Computed values

compound & space group & system & method & remark & result & measured \\
\hline
delta′-dititanium nitride & I4$_{1}$/amd, no. 141 & ε_[001] = +1.2%, uniaxial & WC & - & V/N 12.5 Å^3/atom & unstrained Ti2N (I41/amd): volume = 12.58 Å³/atom (diffraction) \\
monoclinic Bi$_{4}$HgZnRb$_{4}$Cs$_{4}$ & C2/m, no. 12 & - & WC & - & CBM effective mass 0.23 m0 & - \\
monoclinic BaSbO$_{3}$ & C2/m, no. 12 & ε_[001] = +2.25%, uniaxial & mTASK & - & computed direct band gap 2.380 eV & unstrained BaSbO3 (breathing-distorted cubic perovskite, Fm-3m): smallest direct gap = 2.54 eV (powder, 300 K, diffuse reflectance spectroscopy) \\
cubic TiY$_{3}$O & Pm$\bar{3}$m, no. 221 & in the Y$_{3}$ZrO lattice & r²SCAN & - & c$_{44}$ 59.81 GPa; largest local magnetic moment (spin contribution) 1.394 μB; Poisson's ratio ν$_{H}$ in the Hill approximation 0.260; aggregate compressional wave velocity V$_{P}$ 5.085 km/s; polycrystalline shear wave velocity 2.897 km/s; Debye temperature Θ$_{D}$ from the average sound velocity 338.4 K & - \\
rhombohedral NaCl$_{3}$ (sodium trichloride) & R$\bar{3}$m, no. 166 & ε_[1$\bar{1}$00] = -1%, uniaxial & LDA & - & computed direct band gap 2.318 eV & - \\
monoclinic Mg$_{2}$Sr$_{3}$Sb$_{4}$ & C2/m, no. 12 & - & GGA-PBEsol & - & density of states N(E) averaged over approximately E$_{F}$ ± 0.2 eV 0.196 states/eV per atom & - \\
cubic In$_{3}$Pu & Pm$\bar{3}$m, no. 221 & - & GGA-PBEsol & not the ground state & net spin moment 1.42 Bohr magnetons per atom & - \\
cubic W$_{3}$Fe & Fm$\bar{3}$m, no. 225 & - & EAM (force field) & - & lowest zone-centre optic mode frequency (negative when imaginary) 188.9 cm⁻¹ & - \\